Calculated properties

DFT (r2SCAN) predicts that Ta2Au3 in I4/mmm, #139 has a volume of 17.4 Å3/atom. vdW-DF-cx predicts that KCl3 in R-3m, #166 has a volume of 38.0 Å3/atom. DFT (r2SCAN) predicts that GaB2Sb3 in Imm2, #44 has a volume of 21.3 Å3/atom. DFT (PBEsol) predicts that MnNi4 in I4/m, #87 has a volume of 10.8 Å3/atom. DFT (PBEsol) gives Mg4MnSTe4 in I-4, #82 a volume of 30.2 Å3/atom. PET-OMat-S (machine-learned potential) predicts that Ta4Nb2C3 in P3m1, #156 has a volume of 14.1 Å3/atom. DFT (PBEsol) gives cooperite (PtS) ((001) biaxial strain, ε = +1.5%) a volume of 18.6 Å3/atom. When unstrained PtS (P42/mmc) is measured, the volume is 18.36 Å³/atom (diffraction). PET-OMat-S (machine-learned potential) gives BeHgCuTe3 in Imm2, #44 a volume of 27.6 Å3/atom.